Simulation summary

- La3O6Sc [R-3, No. 148]: r2SCAN mean atomic volume 17 Å³/atom
- Ca6GeSn2 [P-62m, No. 189]: r2SCAN (remark: without LO-TO splitting) maximum zone-center phonon frequency (no LO-TO splitting) 230 cm-1
- NdS6Tm3 [P21/m, No. 11]: r2SCAN (remark: without LO-TO splitting) maximum zone-center phonon frequency (no LO-TO splitting) 350 cm-1
- Li2O4Te [P4122, No. 91]: r2SCAN Kurtz–Perry effective second-harmonic generation coefficient dKP 0.00 pm/V, max. d_SHG (all polarizations parallel) 0.00 pm/V
- strontium sulfoapatite (O24P6SSr10), holes: HSE06 + SOC (remark: The holes are so heavy that they may hop rather than move in bands, which the calculation assumes) maximum power factor divided by relaxation time at 300 K 2.1 ×10¹⁰ W/(m K² s), maximum power factor divided by relaxation time at 600 K 1.3 ×10¹⁰ W/(m K² s), maximum power factor divided by relaxation time at 900 K 0.95 ×10¹⁰ W/(m K² s)
- skutterudite As12LaRu4: r2SCAN F_vib(50 K) 34 meV atom⁻¹, F_vib(100 K) 31 meV atom⁻¹, F_vib(200 K) 15 meV atom⁻¹, F_vib(298 K) -11 meV atom⁻¹, F_vib(600 K) -136 meV atom⁻¹, F_vib(1000 K) -359 meV atom⁻¹
- NTi2Zr [Cmmm, No. 65]: r2SCAN bulk resistivity at room temperature 20 μΩ cm
- F3O2Pd2 [C2/c, No. 15]: r2SCAN distance between the nearest palladium and oxygen atoms 1.98 angstrom, distance between the nearest palladium and fluorine atoms 2.02 angstrom
- orthorhombic O3SnSr [Pnma, No. 62], negative charge carriers (e⁻): HSE06 + SOC absolute Seebeck coefficient S(T = 600 K) at doping level N = 1e+18 cm⁻³ -444 μV/K, absolute Seebeck coefficient S(T = 600 K) at doping level N = 1e+19 cm⁻³ -250 μV/K, absolute Seebeck coefficient S(T = 600 K) at doping level N = 1e+20 cm⁻³ -91 μV/K
- Br3GeK [P21/m, No. 11]: r2SCAN+rVV10 (remark: has imaginary modes; without LO-TO splitting) maximum zone-center phonon frequency (no LO-TO splitting) 231 cm-1
- KMgSb [P4/nmm]: r2SCAN + SOC intrinsic electrical conductivity divided by the relaxation time at 900 K 0.00043 ×10¹⁸ per Ω m s
- GaPSZn [R3m, No. 160], negative charge carriers (e⁻): HSE06 + SOC maximum power factor divided by relaxation time at 300 K 11 ×10¹⁰ W/(m K² s), maximum power factor divided by relaxation time at 600 K 43 ×10¹⁰ W/(m K² s), maximum power factor divided by relaxation time at 900 K 92 ×10¹⁰ W/(m K² s)
- N2O3Zr3 [Cmcm, No. 63], at 600 K: r2SCAN κ_lat 7.1 W/m·K, lattice contribution to thermal conductivity in the isotopically pure limit 7.1 W/m·K, lattice thermal conductivity at a grain size of 100 nm 4.9 W/m·K, lattice component of thermal diffusivity 2.7 mm²/s, CV/V 2.66 MJ/(m³ K), heat-capacity-weighted anharmonic linewidth-to-frequency ratio in percent 4.1
- AsInO4 [I41/amd, No. 141]: r2SCAN In root mean square displacement (1D RMSD) at 298 K 0.068 angstrom, As root mean square displacement (1D RMSD) at 298 K 0.065 angstrom, O root mean square displacement (1D RMSD) at 298 K 0.095 angstrom
- LiVO(PO4) [Pnma]: HSE06 clamped-ion dielectric permittivity ε(∞) 3.39, n 1.84, n_max − n_min 0.160, electronic zero-frequency reflectivity R(0) 0.088, electronic polarizability volume 8.87 Å³ per formula unit
- AgF11Sb2 [I4/mcm, No. 140]: r2SCAN (remark: has imaginary modes) lowest phonon frequency ω_min (imaginary shown as negative) -33 cm-1, max. phonon frequency 716 cm-1
- Cl2Fe2O5Sr3 [I4/mmm, No. 139]: r2SCAN+U Sr root mean square displacement (1D RMSD) at 298 K 0.095 angstrom, Fe root mean square displacement (1D RMSD) at 298 K 0.071 angstrom, O root mean square displacement (1D RMSD) at 298 K 0.100 angstrom, Cl root mean square displacement (1D RMSD) at 298 K 0.103 angstrom
- B2 AlRh: r2SCAN average linear thermal expansion coefficient at 1000 K 9.7 10⁻⁶/K, average linear thermal expansion coefficient at 1300 K 9.9 10⁻⁶/K
- Sr6GeO8 [Fm-3m]: HSE06 clamped-ion dielectric permittivity ε(∞) 3.22, n 1.79, n_max − n_min 0.000, electronic zero-frequency reflectivity R(0) 0.081, electronic polarizability volume 25.5 Å³ per formula unit
- B2MgO6Pt [R-3, No. 148], at 300 K: r2SCAN v_median of heat carriers along the axis of smallest κ 2.0 km s⁻¹, median phonon scattering time for heat-carrying modes in the direction of poorest heat conduction 24 ps
- delafossite CuO2Pr, negative charge carriers (e⁻): r2SCAN + SOC absolute Seebeck coefficient S(T = 600 K) at doping level N = 1e+18 cm⁻³ -638 μV/K, absolute Seebeck coefficient S(T = 600 K) at doping level N = 1e+19 cm⁻³ -440 μV/K, absolute Seebeck coefficient S(T = 600 K) at doping level N = 1e+20 cm⁻³ -248 μV/K, absolute Seebeck coefficient S(T = 600 K) at doping level N = 1e+21 cm⁻³ -91 μV/K
- CdO5Se2 [C2/c, No. 15]: r2SCAN mean atomic volume 15 Å³/atom [lab value: volume 14.89 Å³/atom (298 K, diffraction)]
- Pb6Se5 [C2/m, No. 12]: HSE06 + SOC σ/τ (no doping, third principal direction, T = 300 K) 33 ×10¹⁸ per Ω m s, σ/τ (no doping, third principal direction, T = 600 K) 39 ×10¹⁸ per Ω m s, σ/τ (no doping, third principal direction, T = 900 K) 45 ×10¹⁸ per Ω m s
- AlF6InMg [P312, No. 149]: r2SCAN one-dimensional √⟨u²⟩ for F at 0 K 6.5 pm, one-dimensional √⟨u²⟩ for F at 300 K 13.4 pm, one-dimensional √⟨u²⟩ for Mg at 0 K 5.5 pm, one-dimensional √⟨u²⟩ for Mg at 300 K 11.8 pm, one-dimensional √⟨u²⟩ for Al at 0 K 5.0 pm, one-dimensional √⟨u²⟩ for Al at 300 K 11.3 pm
- Bi(HSeO3)(SeO3) [Cmc21]: r2SCAN and r2SCAN+rVV10 highest longitudinal-optic (LO) polar mode frequency 3697 cm-1
- CaO10P2V2 [Fdd2, No. 43]: r2SCAN+U F_vib(50 K) 89 meV atom⁻¹, F_vib(100 K) 88 meV atom⁻¹, F_vib(200 K) 82 meV atom⁻¹, F_vib(298 K) 69 meV atom⁻¹, F_vib(600 K) -2 meV atom⁻¹, F_vib(1000 K) -149 meV atom⁻¹
- Rh3Si2Y [Imma, No. 74]: r2SCAN average vibrational frequency of the yttrium atoms 123 cm-1, average vibrational frequency of the rhodium atoms 170 cm-1, average vibrational frequency of the silicon atoms 336 cm-1
- β-Li3PO4 [Pmn21]: r2SCAN average vibrational frequency of the lithium atoms 431 cm-1, average vibrational frequency of the phosphorus atoms 643 cm-1, average vibrational frequency of the oxygen atoms 513 cm-1
- Br2Ca3Cu2O4 [I4/mmm, No. 139]: r2SCAN+rVV10 and HSE06 clamped-ion dielectric permittivity ε(∞) 4.21, ionic dielectric constant ε_ion 5.66, n 2.05, n_max − n_min 0.200, electronic zero-frequency reflectivity R(0) 0.119, electronic polarizability volume 21.3 Å³ per formula unit
- Ca3Mn2Ge3O12 [I41/a], at 300 K: r2SCAN+U frequency at which the normalised accumulated lattice thermal conductivity for 100 nm crystallites reaches 50% 80 cm-1, frequency at which the normalised accumulated lattice thermal conductivity for 100 nm crystallites reaches 90% 212 cm-1
- Ba2F10Mg3 [C2/m, No. 12]: r2SCAN F_vib(50 K) 50 meV atom⁻¹, F_vib(100 K) 48 meV atom⁻¹, F_vib(200 K) 36 meV atom⁻¹, F_vib(298 K) 15 meV atom⁻¹, F_vib(600 K) -89 meV atom⁻¹, F_vib(1000 K) -284 meV atom⁻¹
- AlN, holes: r2SCAN + SOC absolute Seebeck coefficient S(T = 900 K) at doping level N = 1e+18 cm⁻³ 745 μV/K, absolute Seebeck coefficient S(T = 900 K) at doping level N = 1e+19 cm⁻³ 547 μV/K, absolute Seebeck coefficient S(T = 900 K) at doping level N = 1e+20 cm⁻³ 353 μV/K, absolute Seebeck coefficient S(T = 900 K) at doping level N = 1e+21 cm⁻³ 194 μV/K